First-principles data

Q: What does r2SCAN+SOC give for TaW₅Nb₂ (I4/mmm)?
A: The V/N is 16.6 Å³ per atom.

Q: What does r²SCAN give for Ba₂CuO₂F (R-3m) (+1% biaxial strain parallel to (0001))?
A: The V/N is 21.6 Å³ per atom.

Q: What does r2SCAN+rVV10 give for HfNi₂Si₂ (I4/mmm) (under 5 GPa pressure)?
A: The V/N is 12.9 Å³ per atom.

Task: estimate the HSE result for CoPdGe4 (R-3m) (-1% biaxial strain in the (0001) plane).
Answer: V/N 16.0 Å³ per atom

Q: What does PET-OMat-S (machine-learned potential) give for MnCoNi₄ (Pmm2) (under 10 GPa pressure)?
A: The V/N is 10.3 Å³ per atom.

Q: What does HISS give for C11b Cr₂Al (+1.6% biaxial strain parallel to (110))?
A: The V/N is 12.4 Å³ per atom.

Q: What does PET-OMAD-S (machine-learned potential) give for SrAl2P2 (P63/mmc)?
A: The V/N is 22.3 Å³ per atom.

Task: estimate the r2SCAN+D3(BJ) result for Ar (Pm-3n) (at 6 GPa).
Answer: V/N 24.9 Å³ per atom

Q: What does MACE-MPA-0 (machine-learned potential) give for LuIr (P6₃/mmc) (-1.2% strain applied along the [0001] axis) (remark: doubtful: it relaxed to a cell whose proportions differ from the given one's by over 8%)?
A: The V/N is 21.7 Å³ per atom.
In experiments on unstrained LuIr (Pm-3m), the volume is 18.50 Å³/atom (diffraction).

Q: What does PBEsol+D3 give for Ga₂SiTe (I-42d) (-2% strain applied along the [001] axis)?
A: The V/N is 25.2 Å³ per atom.

Task: estimate the r²SCAN result for LaCdSi (Cmcm).
Answer: V/N 25.1 Å³ per atom

Task: estimate the OFR2 result for Mo₆RuAl (Pm-3).
Answer: V/N 15.1 Å³ per atom